First-principles data

Crystal; Space group; System; Functional; Remark; Result; lab value
free-standing ZrO₂ slab (parent phase: tetragonal P42/nmc, orientation: (112), cation layers: 8); -; indexed in a 3.6 × 3.6 × 5.2 Å basis, double-sided H₂O adsorption, 5 per side per 37 Å² cell; one-shot HSE06 on r²SCAN+rVV10 orbitals and geometries; "not checked against measurements; it may have no barrier to the lower form; some molecules are loosely bound and turn easily; sensitive to the arrangement of H; only metastable"; change in ionisation energy from the bare film (from the bulk band edge, mean of both faces) -0.24 eV; -
bare Ru(0001); -; "F atom (bonded to 3 Ru of the surface; one of 2 alike) of reacted XeF2 (split into Xe (on Ru) and 2 × F (on Ru)), coverage 0.99 per nm²"; r²SCAN ΔSCF on r²SCAN+rVV10 geometries; "its lab check passed, but had no case like this; other products may be lower"; core-level F 1s binding energy (from the Fermi level, calibrated to one measured line) 683.15 eV; -
the gas-phase dissociative electron attachment e⁻ + GaF2 → GaF + F⁻; -; -; r²SCAN-D4//ωB97X-D3(BJ); not checked against measurements; thermochemical threshold energy at 0 K -0.19 eV; -
bixbyite In₂O₃; -; substitutional Co impurity at the In site, q = 0, S = 2, 6-coordinate In site, mean In–O distance 2.18 Å, near-S₆ symmetry; PBEsol on HSE06 geometries; -; "net spin on all the Co atoms 2.97 electrons; net spin on all the In atoms 0.04 electrons; net spin on all the O atoms 0.98 electrons"; -
hexagonal SiC; #186; Bi substituting for Si at the (0001) single Shockley-type stacking fault, (4,2) in Zhdanov notation,, 6H polytype, Zhdanov notation read towards the Si face, charge state +1; r2SCAN; not checked against measurements; "segregation energy (on the site nearest the fault plane, negative if bound, from the side of the polar fault on which the guest's energy is lower) 0.082 eV; segregation energy (on the lowest site near the fault, negative if bound, from the side of the polar fault on which the guest's energy is lower) 0.027 eV"; -
amorphous SiO2 with 4.1 OH per nm²; -; "band of the skeletal bend at N bonded to two C and Hf (mixed with the skeletal bend at Hf bonded to three N and O; 2 modes per cell) at the reacting site after the step O-H* + Hf(NEtMe)4 → O-Hf(NEtMe)3* + HNEtMe, 1.5 nm² cell"; r²SCAN+rVV10; "one small patch, and a learned potential made the glass; the product may have lower forms; less sure, as it couples to atoms that were held"; share of the named motion in the band 31 %; -
melt-quenched amorphous InGaZnO₄ (quench rate 270 K/ps); -; "O atom (bonded to 2 In, 1 Ga and 1 Zn; 3.38 Å from the defect) at an O vacancy (charge +2; the missing O was bonded to 1 In, 1 Ga and 1 Zn; nearest metals Zn at 2.1 Å, In at 2.5 Å, Ga at 3.0 Å, Ga at 3.1 Å and Ga at 3.5 Å)"; r2SCAN; "not checked against measurements; a learned potential made the glass; without the cell's charged background, about 0.2 eV higher per unit of positive charge; with the core hole its sign may differ"; "initial-state O 1s binding-energy shift (relative to its element's mean in the defect-free film) -0.14 eV; initial-state O 1s binding-energy shift (relative to the same atom without the defect) 0.22 eV"; -
tetragonal AlTiN₂; #141; substitutional W impurity at the Al site, atomically ordered alloy; PBEsol on r²SCAN geometries; not checked against measurements; solution energy (against bulk W and bulk Al) 1.29 eV; -
gaseous RuCl3(NH2); -; name: amidotrichlororuthenium; PBE0-D3(BJ)//ωB97X-D3(BJ); not checked against measurements; "vertical ionization energy 8.91 eV; adiabatic ionization energy 8.77 eV; vertical electron affinity 2.15 eV"; -
gas-phase dissociative electron attachment e⁻ + Zn(SMe) → Zn + SMe⁻; -; -; CCSD(T)//ωB97X-D3(BJ); not checked against measurements; thermochemical threshold energy at 0 K -0.85 eV; -
Heusler LuCu2In; Fm-3m; -; RPBE; -; lattice constant a 6.6482 Å; a = 6.509 Å (diffraction)
gaseous Ti(OtBu)2; -; name: bis(tert-butoxo)titanium; ωB97M-V//ωB97X-D3(BJ); -; "Ti 4s share of the orbital emptied by vertical ionization 50 %; Ti 3d share of the orbital emptied by vertical ionization 46 %; root-mean-square radius of the orbital emptied by vertical ionization 1.6 Å"; -